Simulation summary

We ran HSE06 on Rb2PbAs2 (Ibam) and found that its cell volume per atom is 38.7 Å3/atom. We ran r2SCAN on tetragonal TlO (I4/mmm, No. 139) and found that its cell volume per atom is 20.3 Å3/atom. When W5AlN6 (P3m1) is calculated with PBEsol, the cell volume per atom is 11.4 Å3/atom. When AgAl5 (Pmmm) is calculated with MACE-MPA-0 (machine-learned potential), the cell volume per atom is 16.6 Å3/atom. We ran HSE06 on monoclinic WNb (P2_1/m, No. 11) and found that its cell volume per atom is 16.6 Å3/atom. We ran r2SCAN on Sc5AlN6 (P-3m1) and found that its cell volume per atom is 10.9 Å3/atom. When tetragonal Ti4TaCu3 (P4/mmm, No. 123) is calculated with AM05, the cell volume per atom is 14.7 Å3/atom. We ran BLYP+D3 on rhombohedral Mg2Hg2ZnTe5 (R3m, No. 160) and found that its cell volume per atom is 32.8 Å3/atom. When ScZr2ZnCu2Al3 (Amm2) is calculated with r2SCAN, the cell volume per atom is 16.9 Å3/atom. When monoclinic MgOCl (C2/m, No. 12) is calculated with r²SCAN+D3(BJ), the cell volume per atom is 15.4 Å3/atom. We ran MEAM (force field) on L12 TiCo3 (Pm-3m) (-3.6% biaxial strain in the (111) plane) and found that its cell volume per atom is 11.2 Å3/atom. Experimentally, unstrained TiCo3 (Pm-3m) has a volume of 11.38 Å³/atom (diffraction). When AlB4P5 (R3m) is calculated with PET-OMat-S (machine-learned potential), the cell volume per atom is 13.2 Å3/atom. We ran PBEsol on monoclinic LiCuGa2Se2S2 (C2, No. 5) and found that its cell volume per atom is 20.4 Å3/atom. We ran PBEsol on Sc2In2AlN5 (R3m) and found that its cell volume per atom is 11.2 Å3/atom. When monoclinic Ti2MoAl2 (C2/m, No. 12) is calculated with HSE06, the cell volume per atom is 15.8 Å3/atom. We ran PBEsol on tetragonal La2CoCuC (P4/mmm, No. 123) and found that its cell volume per atom is 19.6 Å3/atom. We ran BLYP on rhombohedral Ba2NF (R-3m, No. 166) (under biaxial strain of +0.8% in the (0001) plane) and found that its cell volume per atom is 24.6 Å3/atom. When monoclinic Zr3S3Se2Te (Cm, No. 8) (under biaxial strain of +1.5% in the (001) plane) is calculated with r²SCAN+D3(BJ), the cell volume per atom is 26.0 Å3/atom. When WAu3 (P4/nmm) is calculated with r2SCAN, the cell volume per atom is 17.2 Å3/atom. We ran r2SCAN on monoclinic Na2TiCrSe4 (P2/m, No. 10) and found that its cell volume per atom is 21.2 Å3/atom. When orthorhombic Pb2SnSSe2 (Imm2, No. 44) is calculated with PBEsol (remark: doubtful: it relaxed to a cell whose proportions differ from the given one's by over 8%), the cell volume per atom is 26.7 Å3/atom. When orthorhombic Ti5Cr (Cmmm, No. 65) is calculated with PBEsol, the cell volume per atom is 15.6 Å3/atom. When tetragonal PtS (P4_2/mmc, No. 131) is calculated with r2SCAN, the cell volume per atom is 18.7 Å3/atom. Experiment gives it a volume of 18.36 Å³/atom (diffraction). When tetragonal MgCoGa (I4mm, No. 107) is calculated with r2SCAN, the cell volume per atom is 14.3 Å3/atom. When h-BN (P63/mmc) (+2.4% uniaxial strain along [1-100]) is calculated with LDA, the cell volume per atom is 8.6 Å3/atom. In experiments on unstrained BN (P63/mmc), the volume is 9.04 Å³/atom (diffraction). When SrN6 (Fddd) (at 5 GPa) is calculated with HSE06, the cell volume per atom is 13.6 Å3/atom. When tetragonal TiMo7 (P4/mmm, No. 123) is calculated with SevenNet-l3i5 (machine-learned potential), the cell volume per atom is 15.9 Å3/atom. We ran SevenNet-0 (machine-learned potential) on orthorhombic KScHf2O6 (Imm2, No. 44) and found that its cell volume per atom is 12.9 Å3/atom. We ran PBEsol on tetragonal Cu2MgSnS4 (I-42m, No. 121) and found that its cell volume per atom is 20.2 Å3/atom. When trigonal NaTlS (P3m1, No. 156) is calculated with PBEsol+D3, the cell volume per atom is 25.8 Å3/atom. We ran PET-MAD-S 1.6 (machine-learned potential) on tetragonal Ta2ZrC2Si (I4mm, No. 107) and found that its cell volume per atom is 14.2 Å3/atom. We ran PBEsol on post-perovskite CaSnO3 (uniaxial strain ∥ [100]: +2%) and found that its cell volume per atom is 12.3 Å3/atom. Experiment gives unstrained CaSnO3 (Pm-3m) a volume of 10.97 Å³/atom (diffraction).